Simulation summary

Task: estimate the DFT (PBEsol) result for Sn3TaS4Se4 (P3m1, No. 156).
Answer: computed band gap 0.00 eV

Task: estimate the DFT (PBEsol) result for Pb4Cr (Im-3m, No. 229) (remark: not the ground state).
Answer: computed band gap 0.00 eV

Task: estimate the MACE-MPA-0+D3(BJ) (machine-learned potential) result for Ca6S5 (C2/m, No. 12).
Answer: shear modulus (Hill average) 36.04 GPa, Young's modulus (Hill average) 87.22 GPa, Poisson's ratio (Hill average) 0.210, longitudinal speed of sound in a polycrystal 6.267 km/s, transverse speed of sound in a polycrystal 3.797 km/s and elastic Debye temperature 431.9 K

Q: What does hybrid DFT (HSE06) give for CdI2-type GeI2 (P-3m1) (+0.75% biaxial strain in the (0001) plane)?
A: The computed smallest direct gap is 2.615 eV.
As measured, unstrained GeI2 (P-3m1) has a band gap of 2.59 eV (optical measurement).

Task: estimate the mBJ result for ZnTlF3 (Pm-3m, No. 221).
Answer: mean electron effective mass 0.54 electron masses

Q: What does MACE-MPA-0 (machine-learned potential) give for Ti2SnPb3O9 (P4mm, No. 99)?
A: The shear modulus (Hill average) is 33.55 GPa, the Young's modulus (Hill average) is 86.68 GPa, the elastic constant C11 is 168.2 GPa, the elastic constant C12 is 86.16 GPa, the elastic constant C13 is 49.75 GPa and the elastic constant C33 is 54.34 GPa.

Q: What does rVV10 give for Zr2PbAsTe2 (P-4m2)?
A: The density of states within about 0.2 eV of the Fermi level is 0.448 states/eV per atom, the shear modulus (Hill average) is 34.11 GPa, the Young's modulus (Hill average) is 89.43 GPa, the elastic constant C11 is 109.9 GPa, the elastic constant C12 is 78.40 GPa and the elastic constant C13 is 48.20 GPa.

Q: What does DFT (PBEsol) give for B2NP (P3m1, No. 156) (ε_biax = +1.5% in the (11-20) plane) (remark: doubtful: the gap is so narrow that the bands may be crossed or inverted)?
A: The computed band gap is 0.05 eV.

Q: What does MN15 give for LuSc3N4 (P-43m)?
A: The computed smallest direct gap is 4.907 eV.

Task: estimate the DFT (PBEsol) result for Co3Mg2As (R-3m, No. 166).
Answer: transverse speed of sound in a polycrystal 3.418 km/s and elastic Debye temperature 480.6 K

Task: estimate the DFT (r2SCAN) result for calcium telluride (CaTe) (P6_3/mmc, No. 194).
Answer: volume 32.9 Å³ per atom
Experimentally, CaTe (Fm-3m) has a volume of 31.93 Å³/atom (diffraction).

Task: estimate the DFT (PBEsol) result for ordered Mg0.5Cd0.5SiP2 (I-4, No. 82).
Answer: elastic constant C13 65.79 GPa, elastic constant C33 95.70 GPa, elastic constant C44 50.74 GPa, Poisson's ratio (Hill average) 0.302, longitudinal speed of sound in a polycrystal 6.359 km/s and transverse speed of sound in a polycrystal 3.386 km/s

Q: What does hybrid DFT (HSE06) give for TiVC2 (R-3m)?
A: The computed band gap is 0.00 eV.

Task: estimate the WC result for chalcopyrite magnesium silicon phosphide.
Answer: computed smallest direct gap 1.215 eV
As measured, it has a band gap of 2.34 eV (chalcopyrite, UV-vis-NIR transmittance).

Task: estimate the HSE03 result for SnCoMn2 (F-43m, No. 216).
Answer: volume 15.3 Å³ per atom

Q: What does DFT (r2SCAN) give for Fe3Zn (Cmmm)?
A: The density of states within about 0.4 eV of the Fermi level is 0.727 states/eV per atom, the spin polarisation near the Fermi level is -58.77 % and the largest spin moment on one atom is 2.663 μB.